1. tetragonal Al4GeAs2Se [I-42m, No. 121]: r2SCAN electron effective mass 0.33 mₑ
2. Zn2PbSiSbP3 [P1]: TASK (remark: doubtful: the gap is so narrow that the bands may be inverted) hole effective mass (harmonic mean over directions) 0.168 mₑ
3. cubic Mo4TaSc [F-43m, No. 216]: optB88-vdW volume per atom 17.5 Å³ per atom
4. rhombohedral La2Ge2Se [R-3m, No. 166], at p = 4 GPa: mBEEF volume per atom 24.5 Å³ per atom
5. trigonal RuVNbC [P-3m1, No. 164]: PBEsol DOS within ~0.2 eV of EF 0.734 states/eV per atom, Voigt–Reuss–Hill shear modulus 78.52 GPa, Hill Young's modulus EH 214.1 GPa, C11 407.4 GPa, C12 196.4 GPa, C13 166.1 GPa
6. trigonal ZrInNaF6 [P312, No. 149]: r2SCAN total (electronic + ionic) dielectric constant 13.4
7. CoPt3O6 [Cmmm], at 8 GPa: vdW-DF2 (remark: not the ground state) volume per atom 11.8 Å³ per atom
8. Pt3Rh [Pm-3m], on the lattice of Mn3Rh: HSE12 (remark: without LO-TO splitting) maximum zone-center phonon frequency (no LO-TO splitting) 376 cm^-1
9. tetragonal cadmium orthogermanate (Cd2GeO4) [I-42m, No. 121]: OFR2 computed bandgap energy 1.39 eV [experiment: Cd2GeO4 (Pnma): band gap 3.15 eV (powder, photoelectrolysis spectra)]
10. rhombohedral SnPd2Ca [R-3m, No. 166]: BEEF-vdW formation energy per atom -0.70 eV/atom
11. rhombohedral Ga3In2Sc2N7 [R3m, No. 160], fixed Sc2In2Al3N7 cell: revPBE0 computed bandgap energy 2.71 eV
12. orthorhombic CuFrO2 [Cmcm, No. 63]: PBEsol (remark: doubtful) average electronic part of the relative permittivity 4.243, mean long-wavelength refractive index 2.060